Calculated properties

Formula & Space group & Case & Method & Remark & Volume [Å³/atom] & experiment \\
\hline
VMnCoPt & Pmmm & - & GGA-PBEsol & doubtful & 12.1 & - \\
C$_6$H$_{10}$N$_{22}$O$_4$ & P$\bar{1}$ & - & DFT-LDA & - & 9.4 & volume = 10.11 Å³/atom (173 K, diffraction) \\
V$_6$CrFe & Cmmm & under 5 GPa & GGA-PBEsol & - & 12.0 & - \\
Ti$_2$OF$_5$ & Imm2 & - & SevenNet-l3i5 (machine-learned potential) & - & 14.9 & - \\
MgAl2Se4 & Ima2 & C2 order & PET-OMat-S (machine-learned potential) & - & 25.7 & - \\
Ba$_2$Rh$_2$Zn & R$\bar{3}$m & - & GGA-PBEsol & - & 31.8 & - \\
V$_2$MoO$_8$ & P1 & ordered variant in P1 & GGA-PBEsol & - & 12.6 & V2MoO8 (Cmm2): volume = 13.18 Å³/atom (diffraction) \\
GePtS$_3$Se & Pm & - & rev-vdW-DF2 & - & 20.0 & - \\